Calculated properties

(110) Bi2Rb surface (space group Fd-3m)
functional: r2SCAN meta-GGA
remark: perhaps lowered by a distortion
surface energy: 0.26 J/m²

Be2N3P (space group Cmc21)
functional: HSE06 hybrid DFT
calculated band gap: 6.32 eV

antifluorite Li2Te (space group Fm-3m)
functional: HSE06 hybrid DFT
calculated least direct gap: 4.04 eV

magnesium nitride chloride (Mg2NCl) (space group R-3m), compare: mixture
functional: DFT-LDA
volume in LDA: 13.35 Å³ per atom
formation energy in LDA: -1.435 eV per atom

Bi2ClLaO4 (space group P4/mmm)
functional: derived from G₀W₀@HSE06
widening of HSE06's gap by G0W0: 0.65 eV

Sr2Sn (space group Pnma), Sn vacancy
functional: the study of a defect (r2SCAN, against HSE06's band edges)
defect's formation energy in mid-gap, under the growth that favours it: 0.51 eV

(201) MgO2Sr surface (space group Pnma)
functional: r2SCAN meta-GGA
surface energy: 1.18 J/m²

(010) MgTe3Zn2 surface (space group Cc)
functional: r2SCAN meta-GGA
surface energy: 0.33 J/m²

Ca3GaN (space group Pm-3m)
functional: r2SCAN meta-GGA
shear modulus: 40 GPa
Young's modulus: 96 GPa

aluminum (Al) (space group Fm-3m)
functional: r2SCAN meta-GGA
shear modulus: 44.3 GPa
Young's modulus: 115 GPa
lab value: shear modulus = 25 GPa (fcc, 298 K), Young's modulus = 70 GPa (fcc)

strontium tellurite (SrTeO3) (space group P21/c)
functional: r2SCAN meta-GGA
net magnetic moment: 0.00 μB per atom

anti-K2NiF4-type Bi2Ca4O
functional: HSE06 hybrid DFT
calculated least direct gap: 1.76 eV

(0001) InTe2Y surface (space group R-3m)
functional: r2SCAN+rVV10
surface energy: 0.27 J/m²

scheelite scandium vanadate
functional: r2SCAN meta-GGA
volume: 10.4 Å³ per atom
lab value: ScVO4 (I41/amd): volume = 11.72 Å³/atom (diffraction)

AgCuZnGeTe4 (space group I-4), (101) surface
functional: r2SCAN meta-GGA
surface energy: 0.35 J/m²

AuCu I
functional: r2SCAN meta-GGA
volume: 14.5 Å³ per atom
lab value: volume = 14.39 Å³/atom (diffraction)